When HfPdSi [Pnma] is calculated with GGA-PBE, the unit cell dimension a is 6.615 Å, the lattice parameter b is 3.903 Å, the lattice constant c is 7.618 Å, the calculated density is 10.57 g/cm³, the mean NN distance is 2.582 Å and the shortest interatomic contact is 2.498 Å. Experiment gives it a = 6.57, b = 3.874, c = 7.565 Å (diffraction, on the paper's own axes).

When the (010) surface of Zn5S3SeTe [Imm2] (5.9 Å film) is calculated with r²SCAN, the calculated direct band gap is 1.911 eV.